In the lab, MgTa2O6 (P42/mnm) shows a band gap of 4.28 eV (absorption edge in optical transmission). Within PBE0, MgTa<sub>2</sub>O<sub>6</sub> (magnesium tantalate) [Imm2] is found to have a calculated electronic band gap of 5.29 eV. Within HSEsol+SOC, In3GaPAs3 [R3m] is found to have a calculated electronic band gap of 0.15 eV. AgCuAl<sub>2</sub>Te<sub>4</sub> [I-4] (biaxial ε<sub>∥</sub> = +3%, (100) plane) was studied in GW (G0W0 from HSE06), where its calculated electronic band gap equals 2.08 eV. Ca<sub>8</sub>N<sub>2</sub>P<sub>2</sub>TeSe [Amm2] was studied in HSE, where its calculated electronic band gap equals 1.62 eV. Within evGW0@r²SCAN, Al<sub>4</sub>P<sub>2</sub>AsSb [I-4] is found to have a calculated electronic band gap of 2.04 eV. In experiments on SrTa2O6 (Pnma), the band gap is 4.4 eV (powder, diffuse-reflection absorption spectroscopy). Within r²SCAN, SrTa<sub>2</sub>O<sub>6</sub> (strontium metatantalate) [P4/mmm] is found to have a calculated electronic band gap of 2.66 eV. Ga<sub>3</sub>Al<sub>2</sub>AsSb<sub>4</sub> [R3m] (-1.6% strain applied along the [0001] axis) was studied in rev-vdW-DF2, where its calculated electronic band gap equals 0.00 eV. In experiments on Bi2Te2Se (kawazulite, rhombohedral tetradymite-type, R-3m), the band gap is 0.3 eV (single crystal, 295 K, infrared reflectance with Kramers-Kronig analysis). Within HSE, Bi<sub>2</sub>Te<sub>2</sub>Se [Immm] is found to have a calculated electronic band gap of 0.49 eV.